Simulation summary

Q: What does DFT-HSE06 give for SrIBr [P21/c]?
A: The computed band gap E_g is 4.9 eV.
Experimentally, SrIBr (Pnma) has an optical gap of 5.7 eV (78 K).

Task: estimate the r²SCAN+rVV10 result for CaTh2I6 [P-3m1].
Answer: computed band gap E_g 0.4 eV

Task: estimate the DFT-HSE06 result for Rb2CoO3 [Cmcm].
Answer: volume 20 A^3/atom

Q: What does DFT-r2SCAN give for LuPt2 [Fd-3m]?
A: The K_0 is 189 GPa.

Q: What does DFT-r2SCAN give for Zr3Rh4Ge4 [Immm] (wavelength: 633, thickness: 10)?
A: The lowest plasma energy E_p over electric-field directions is 2.38 eV, the 633 nm reflectivity is 53 %, the localized surface plasmon resonance quality factor −ε_1/ε_2 at 633 nm is 0.00, the lightness L* is 78, the a* (redness/greenness) is -1 and the b* value is 3.

Task: estimate the DFT-HSE06 result for cubic RbMnCl3.
Answer: computed band gap E_g 5.4 eV

Task: estimate the r²SCAN+U result for Na2NiFeO4 [P2/c].
Answer: formation energy from the elements -1.6 eV per atom

Task: estimate the DFT-r2SCAN result for Yb4Sb2O [I4/mmm].
Answer: K_0 60 GPa